First-principles data

According to PBE, CaSrHf2O6 in P4/mmm (under 3 GPa) has an average volume per atom of 13.7 Å^3/atom. According to SevenNet-0+D3(BJ) (machine-learned potential), zinc orthovanadate (Zn3V2O8) in Cmce (biaxial ε∥ = +1.6%, (100) plane) has a strain energy per atom of 3.392 meV per atom and an avg. in-plane stress (+ = tension) of 2.985 GPa. At the optB88-vdW level, GeSi2N4 in Pm (-3% uniaxial strain along [100]) shows a calculated bandgap energy of 3.81 eV. According to PBE+D3(BJ), Janus SnSSe (uniaxial strain ∥ [11-20]: +3.6%) has a cell length a of 3.766 Å, a lattice constant c of 5.817 Å, a crystallographic density Dx of 5.226 g/cm3, a nearest-neighbor distance averaged over all atoms of 2.621 Å, a minimum distance from Se to its nearest neighbors of 2.684 Å and a maximum distance from Se to its first-shell neighbors of 2.728 Å. According to PBE, Ruddlesden–Popper Li2SrTa2O7 in I4/mmm (biaxial ε∥ = -1.2%, (001) plane) has a cell length a of 3.926 Å, a lattice constant c of 18.77 Å, a crystallographic density Dx of 6.602 g/cm3, a nearest-neighbor distance averaged over all atoms of 2.043 Å, a minimum distance from Li to its nearest neighbors of 2.071 Å and a maximum distance from Li to its first-shell neighbors of 2.071 Å. Experiment gives unstrained Li2SrTa2O7 (I4/mmm) a = 3.95, c = 18.2 Å (diffraction). At the mBJ level, theta-aluminium oxide in C2/m (uniaxial strain ∥ [001]: +1%) shows a CBM effective mass of 0.43 mₑ. According to PBEsol, MnSe in P63/mmc (-0.5% uniaxial strain along [0001]) has an average volume per atom of 17.7 Å^3/atom. In experiments on unstrained MnSe (P63mc), the volume is 24.70 Å³/atom (diffraction). At the r2SCAN+rVV10 level, CoPdSi2 in P2_1 (with the lattice vectors of CoNiSi2) shows a density of states within about 0.2 eV of the Fermi energy of 0.354 states/eV per atom. According to GW (G₀W₀@PBE), tin(II) sulfide (SnS) in Pnma has a calculated bandgap energy of 0.85 eV. As measured, it has a band gap of 1.1 eV (orthorhombic, approximate). At the SCAN level, AsAl2BN4 in Cm (at 2 GPa) shows a mh* (harmonic average over directions) of 1.019 mₑ. According to LDA, MgPb3O4 in P4mm has a CBM effective mass of 0.37 mₑ. At the PBE level, Sr2ZrTiO6 in I4/m (biaxial ε∥ = +3%, (110) plane) (remark: doubtful) shows a mh* (harmonic average over directions) of 1.874 mₑ. According to LDA, Ca3SnI8 in P3m1 has a mh* (harmonic average over directions) of 2.037 mₑ. At the PET-OMat-S+D3(BJ) (machine-learned potential) level, K2PtC2 in P-3m1 (+1% biaxial strain in the (0001) plane) shows an average volume per atom of 24.0 Å^3/atom. According to r²SCAN, PbSrTi2O6 in P4mm (remark: doubtful) has a mh* (harmonic average over directions) of 1.552 mₑ. According to PBEsol, Hf4GaN3 in P6_3/mmc has a crystallographic density Dx of 12.99 g/cm3, a nearest-neighbor distance averaged over all atoms of 2.306 Å, a cell length a of 3.172 Å, a lattice constant c of 24.22 Å and an avg. NN distance at the Ga site (12 neighbors) of 3.019 Å. According to PET-OMat-S (machine-learned potential), a sheet of InAlO3 (on the lattice of GaAlO3) has a lowest zone-center optical phonon frequency (negative if imaginary) of 17.20 cm-1. At the r²SCAN level, NaCl-type cesium hydride shows an average volume per atom of 32.5 Å^3/atom. In experiments on it, the volume is 32.40 Å³/atom (diffraction). At the PBEsol level, elemental silver (Ag) in I4/mmm (remark: doubtful: it includes the strain energy of another functional's geometry) shows a total energy with respect to the face-centered cubic phase of 30.23 meV per atom. According to r²SCAN, LiTe2O6 in Fd-3m has an average volume per atom of 15.4 Å^3/atom. According to r²SCAN, Pb2HgH6 in I4/mmm has an enthalpy of formation of 0.50 eV per atom. According to r²SCAN, BaSrHf2O6 in Imm2 (under 20 GPa) has a volumetric change of -9.383 %. At the SCAN level, V4CN3 in Pm-3m shows a density of states within about 0.2 eV of the Fermi energy of 0.758 states/eV per atom. According to PET-OMAD-S (machine-learned potential), wurtzite indium(III) arsenide in P6_3mc has an average volume per atom of 28.3 Å^3/atom. Measurements on InAs (F-43m) find a volume of 27.79 Å³/atom (diffraction).